Ti2Pd3 (Cmcm): calculated and measured properties

Volume. Measurements give 15.33 Å³/atom (diffraction). Calculations give 15.73 Å³/atom with DFT (PBE), 15.02 Å³/atom with PET-OMAD-S (machine-learned potential), 15.72 Å³/atom with PET-OMat-S (machine-learned potential), 15.44 Å³/atom with PET-MAD-S 1.6 (machine-learned potential), 15.3 Å³/atom with MEAM (force field), 15.07 Å³/atom with DFT (PBEsol), 15.82 Å³/atom with SevenNet-l3i5 (machine-learned potential), 15.86 Å³/atom with MACE-MPA-0 (machine-learned potential), 15.65 Å³/atom with SevenNet-0 (machine-learned potential), 15.41 Å³/atom with r2SCAN meta-GGA, 15.49 Å³/atom with CHGNet 0.3.0 (machine-learned potential), 15.35 Å³/atom with HSE06 hybrid DFT and 16.31 Å³/atom with EAM (force field).